Computed values

LDA run on Bi2AlGa (#115) finished: V/N = 31 Å^3/atom
MACE-MPA-0 (machine-learned potential) run on Y3Si6N11 (#100), under biaxial strain of -0.5% in the (001) plane finished: V/N = 12 Å^3/atom
PBE run on Fe2Mo2NbSc (#44), uniaxial [010] strain of -1% finished: V/N = 15 Å^3/atom
PET-OMAD-S (machine-learned potential) run on half-Heusler CoNbSb, under biaxial strain of +1.6% in the (001) plane finished: V/N = 17 Å^3/atom
LDA run on CoVSe4 (Cmmm) finished: V/N = 18 Å^3/atom
PBEsol run on rhombohedral Bi (R-3m), -3% uniaxial strain along [1-100] finished: V/N = 34 Å^3/atom [lab value: unstrained Bi (R-3m): volume 35.38 Å³/atom (diffraction)]
LDA run on CdCs2Se2O6 (#166), under biaxial strain of -0.75% in the (10-10) plane finished: V/N = 17 Å^3/atom [lab value: unstrained CdCs2Se2O6 (R-3m): volume 18.52 Å³/atom (298 K, diffraction)]
optB88-vdW run on delafossite AgScO2 (#166) finished: V/N = 14 Å^3/atom
PBE run on wurtzite CdTe, at 0.5 GPa finished: V/N = 36 Å^3/atom [lab value: CdTe (F-43m) at ambient pressure: volume 34.01 Å³/atom (diffraction)]
PBE run on Al2Co6Mn3Sb (#164) finished: V/N = 12 Å^3/atom
PBEsol run on TiCaO3 (#160) finished: V/N = 11 Å^3/atom [lab value: TiCaO3 (Pnma): volume 11.18 Å³/atom (diffraction)]
PBE run on monoclinic WO3 (#14), uniaxial [001] strain of +1.6% (remark: doubtful: the cells may differ in a second way, such as a distortion that only some of them made, so their differences needn't come from the stated change) finished: V/N = 14 Å^3/atom [lab value: unstrained WO3 (P21/c): volume 13.24 Å³/atom (diffraction)]